Simulation summary

Pt$_2$SSe$_2$Te (space group Pm), As dopant on a Te site (site 2 of 2), 1 in 4 / r²SCAN+D3(BJ) / density of states N(E) averaged over approximately E$_F$ ± 0.4 eV: 0.196 states/eV per atom
Zr2PtPdAl2 (space group P-6m2), neutral Zr vacancy, 36-atom cell / HSE12 / density of states N(E) averaged over approximately E$_F$ ± 0.4 eV: 0.473 states/eV per atom
La$_3$Pt$_4$ (space group R-3), Co dopant on a Pt site (site 2 of 3), 1 in 16 / AM05 / density of states N(E) averaged over approximately E$_F$ ± 0.4 eV: 0.511 states/eV per atom
hexagonal Sb$_2$Te (space group P-3m1), Sn dopant on a Sb site (site 1 of 3), 1 in 24 / LDA / density of states N(E) averaged over approximately E$_F$ ± 0.4 eV: 0.196 states/eV per atom
Ca$_3$Ni$_4$Sn$_4$ (space group I-43m), neutral Ca on the Sn site, 33-atom cell / r²SCAN+rVV10 / density of states N(E) averaged over approximately E$_F$ ± 0.4 eV: 0.580 states/eV per atom
Mg$_2$YAg (space group Cmcm), Hf dopant on an Y site, 1 in 8 / SG4 / density of states N(E) averaged over approximately E$_F$ ± 0.4 eV: 0.647 states/eV per atom
Cu2Sb-type MnAlGe (space group P4/nmm) / BEEF-vdW / density of states N(E) averaged over approximately E$_F$ ± 0.4 eV: 0.453 states/eV per atom / spin polarization near the Fermi level: -1.47 % / largest on-site spin moment: 2.198 Bohr magnetons [experiment: ordered moment 1.4 μB (powder, for Mn, neutron diffraction)]
Sc$_4$SiAsS$_2$ (space group P2/m) / r²SCAN-L / density of states N(E) averaged over approximately E$_F$ ± 0.4 eV: 0.289 states/eV per atom